Simulation summary

* Ga2AlMn3Sc6C3 [#12], under uniaxial strain of -1.6% in the [100] direction: PBEsol electronic density of states near the Fermi level (within about 0.4 eV) 0.445 states/eV per atom, strain energy per atom 2.425 meV atom⁻¹, longitudinal stress in uniaxial tension (+) or compression (−) -3.256 GPa
* NpNi2Ge2 (neptunium nickel germanide) [#123], under uniaxial strain of +0.5% in the [001] direction: r²SCAN electronic density of states near the Fermi level (within about 0.4 eV) 1.102 states/eV per atom, largest on-site spin moment 3.590 Bohr magnetons, strain energy per atom 0.218 meV atom⁻¹, longitudinal stress in uniaxial tension (+) or compression (−) 0.517 GPa
* YMo4Cu3O12 (yttrium molybdenum copper oxide) [#204]: rMS-RPBEl electronic density of states near the Fermi level (within about 0.4 eV) 0.513 states/eV per atom
* La8Sc2Sb2SeS3 [C2/m]: r²SCAN electronic density of states near the Fermi level (within about 0.4 eV) 0.983 states/eV per atom
* La3Pd4Pb4 [Immm]: r2SCAN+SOC electronic density of states near the Fermi level (within about 0.4 eV) 0.600 states/eV per atom
* VHfSe3Te [#6], (001)-layered antiferromagnetic order: LDA electronic density of states near the Fermi level (within about 0.4 eV) 0.624 states/eV per atom, spin polarization near the Fermi level 8.69 %, largest on-site spin moment 1.148 Bohr magnetons
* SnPb5Se4Te2 [#6]: r²SCAN electronic density of states near the Fermi level (within about 0.4 eV) 0.208 states/eV per atom
* ordered Pt2AuSe1.5S1.5 [#156]: AM05 electronic density of states near the Fermi level (within about 0.4 eV) 0.323 states/eV per atom
* Zr2Ni12Si7 (zirconium nickel silicide) [#147], biaxial ε∥ = -3.6%, (11-20) plane: HSE06 electronic density of states near the Fermi level (within about 0.4 eV) 0.311 states/eV per atom, strain energy per atom 30.55 meV atom⁻¹, ⟨σ∥⟩ (tension positive) -11.85 GPa
* Sc2TiN3 (scandium titanium nitride) [#65]: r2SCAN+D3(BJ) electronic density of states near the Fermi level (within about 0.4 eV) 0.212 states/eV per atom
* NpH3 [P-3m1], +2.4% biaxial strain in the (0001) plane: GAM (remark: doubtful: the average over energy may be far from the value at the Fermi level itself, and can even change the other way) electronic density of states near the Fermi level (within about 0.4 eV) 0.980 states/eV per atom
* Al4Zr2C5 (aluminum zirconium carbide) [#166]: vdW-DF2 electronic density of states near the Fermi level (within about 0.4 eV) 0.164 states/eV per atom
* MgVGaO4 [Imma]: PBEsol electronic density of states near the Fermi level (within about 0.4 eV) 0.368 states/eV per atom, spin polarization near the Fermi level 91.10 %, largest on-site spin moment 1.768 Bohr magnetons
* CrN (chromium nitride) [#139], -3% uniaxial deformation along [100], cell otherwise fixed: PBEsol electronic density of states near the Fermi level (within about 0.4 eV) 0.748 states/eV per atom, largest on-site spin moment 2.028 Bohr magnetons, strain energy per atom 11.78 meV atom⁻¹, longitudinal stress in uniaxial tension (+) or compression (−) -14.55 GPa; vs measured: unstrained CrN (orthorhombic antiferromagnetic, Pnma): ordered moment = 2.36 μB (for Cr, neutron diffraction)
* CaTaNbIr3 intermetallic [#139]: HSE06 electronic density of states near the Fermi level (within about 0.4 eV) 0.566 states/eV per atom
* HfMoSn2Se8 (hafnium molybdenum tin selenide) [#12], biaxial ε∥ = -2.25%, (010) plane: r2SCAN+rVV10 electronic density of states near the Fermi level (within about 0.4 eV) 0.360 states/eV per atom, spin polarization near the Fermi level 44.04 %, largest on-site spin moment 1.736 Bohr magnetons, strain energy per atom 6.768 meV atom⁻¹, ⟨σ∥⟩ (tension positive) -1.975 GPa